Calculated properties

rev-vdW-DF2 run on Mn2AsCl (P4mm), +2.4% biaxial strain in the (001) plane finished: strain normal to the (001) plane = -2.998 %
r²SCAN run on WZ InP, uniaxially strained by +1% along [0001] finished: lattice constant a = 4.160 Å, lattice constant c = 6.913 Å, density = 4.672 g/cm³, mean distance to the nearest neighbour = 2.558 Å, shortest distance from In to its first shell of neighbours = 2.558 Å, longest distance from In to its first shell of neighbours = 2.576 Å; vs experimental value: InP (P63mc): a = 4.142, c = 6.801 Å (nanostructure, X-ray diffraction); unstrained InP (F-43m): density = 4.787 g/cm³ (300 K)
GGA-PBE run on CsS2O6 (Fd-3m) finished: volume = 11.5 Å³/atom
PET-MAD-S 1.6 (machine-learned potential) run on W-Cu compound WCu5 (P6_322) finished: formation energy = 0.35 eV/atom
PET-OMat-S (machine-learned potential) run on Pb2HfSnO6 (P4/mmm), at 2.5 GPa finished: volume = 14.0 Å³/atom
GGA-PBEsol run on LuLaRu6Si4 (lutetium lanthanum ruthenium silicide) (P6/mmm), ε_biax = -3% in the (0001) plane, all other strains zero finished: density of states within about 0.4 eV of the Fermi level = 0.788 states/eV per atom, mean in-plane stress, positive in tension = -14.82 GPa
PBEsol+D3(BJ) run on rock-salt GeC finished: density of states within about 0.2 eV of the Fermi level = 0.406 states/eV per atom, mean Fermi velocity = 6.956 10⁵ m/s, energy relative to the P63/mmc structure = 106.4 meV/atom
GGA-PBEsol run on ZnMgFeH6 (zinc magnesium iron hydride) (F-43m) (remark: without LO-TO splitting) finished: highest zone-center phonon frequency = 1962 cm-1
PET-OMat-S+D3(BJ) (machine-learned potential) run on B6N5P (P-6m2) finished: formation energy = -0.55 eV/atom
PET-OMat-S (machine-learned potential) run on CoPtPd2Si4 (cobalt platinum palladium silicide) (Pm) finished: volume = 14.3 Å³/atom
rVV10 run on Ga2BSb3 (P3m1) finished: calculated band gap = 0.00 eV
PBE+U run on CdCuCl4 (cadmium copper chloride) (I-4) finished: net magnetic moment = 0.16 μB/atom
GGA-PBE run on SnPb2SiGe4 (Amm2), +1.5% biaxial strain in the (010) plane, other dimensions held (remark: doubtful: the average over energy may be far from the value at the Fermi level itself, and can even change the other way) finished: density of states within about 0.2 eV of the Fermi level = 0.141 states/eV per atom
GGA-PBEsol run on Hf2ZrTiO8 (hafnium zirconium titanium oxide) (P-42m), uniaxially strained by -3% along [110] finished: volume = 10.6 Å³/atom
GFN1-xTB (tight binding) run on W3MoS8 (tungsten molybdenum sulfide) (P-6m2), +1.5% isotropic strain within the (0001) plane finished: volume = 17.6 Å³/atom
PBE+U run on NiI3O9 (P3) finished: net magnetic moment = 0.08 μB/atom
GW (G₀W₀@PBEsol) run on ScGaN2 (scandium gallium nitride) (P-4m2), +4.5% strain along [100], no Poisson relaxation finished: calculated smallest direct gap = 3.285 eV
r2SCAN+D3(BJ)-ATM run on AlTi6SiC4 (P-6m2), +3% isotropic strain within the (0001) plane finished: energy relative to the unstrained cell = 27.38 meV/atom, mean in-plane stress, positive in tension = 11.55 GPa
vdW-DF-C09 run on HgCdSTe (P3m1), -0.5% isotropic strain within the (0001) plane finished: volume = 29.8 Å³/atom
GGA-PBEsol run on fluorite-type Ga2Au finished: elastic constant C44 = 26.97 GPa, Poisson's ratio (Hill average) = 0.396, longitudinal speed of sound in a polycrystal = 3.414 km/s, transverse speed of sound in a polycrystal = 1.417 km/s, elastic Debye temperature = 179.1 K; vs experimental value: Debye temperature = 140 K (from 197Au recoil-free fraction, Mössbauer recoil-free fraction)
PBE+D3(BJ) run on W2S3Se (P3m1) finished: calculated band gap = 0.83 eV
GGA-PBEsol run on GaAlAsBi (I2_12_12_1) finished: lowest optical phonon at the zone centre (negative if imaginary) = 46.76 cm⁻¹
GGA-PBE run on GeWO5 (Pmma), +1.5% uniaxial strain along [100] finished: longest distance from Ge to its first shell of neighbours = 1.991 Å, mean transverse strain = -0.431 %
SevenNet-0 (machine-learned potential) run on Al2MgN2F2 (F-43m) finished: lowest optical phonon at the zone centre (negative if imaginary) = -126.5 cm⁻¹